Computed values

With DFT (PBEsol), we obtain for Sn2Se3S (No. 42) (remark: without LO-TO splitting) a maximum zone-center phonon frequency (no LO-TO splitting) of 338 cm⁻¹.
Calculations on InAlSi2 (P4/mmm) with PET-MAD-S 1.6 (machine-learned potential) yield a bulk modulus of 56 GPa.
With r2SCAN meta-GGA, we obtain for Y2InCu3 (P4mm) (on the lattice of Y2AgCu3) an out-of-plane (c-axis) ρλ product of 24.84 10⁻¹⁶ Ω m².
Calculations on Zr3Y (No. 123) with vdW-DF-cx yield an E_f of 0.09 eV per atom.
With HSE06 hybrid DFT, we obtain for CoSc (No. 221) a maximum atom-resolved spin moment of 1.504 μB.
Calculations on Lu2InF7 (Cmmm) with r2SCAN meta-GGA yield an E_f of -3.84 eV per atom.
Calculations on Au2RbCsI2F4 (No. 8) with DFT (PBEsol) (remark: doubtful) yield a direction-averaged hole mass mh (harmonic mean) of 2.139 m₀.
With r2SCAN meta-GGA, we obtain for RhCr3 (No. 221) (remark: without LO-TO splitting) a maximum zone-center phonon frequency (no LO-TO splitting) of 314 cm⁻¹.
Calculations on SnZnLi (No. 216) with HSE06 hybrid DFT yield an average volume per atom of 19.6 Å³ per atom.
With DFT-LDA, we obtain for KAgTe (P-6m2) a theoretical lowest direct band-gap energy E_dir of 0.472 eV.
Calculations on HfIr3 (Pm-3m) with r²SCAN+rVV10 yield an average volume per atom of 15.2 Å³ per atom. Experimentally, it has a volume of 15.13 Å³/atom (diffraction).
Calculations on orthorhombic zinc monoarsenide with r2SCAN meta-GGA yield a lowest ω_opt(Γ) (< 0 if imaginary) of 57.72 cm⁻¹, a mean phonon thermal conductivity κph at a temperature of 300 K of 3.422 W/(m K) and a direction-averaged lattice contribution to the thermal conductivity at 300 K with every element isotopically pure of 3.439 W/(m K). As measured, ZnAs (Pbca) has a thermal conductivity of 2 W/(m K) (295 K, total conductivity measured at 2-400 K).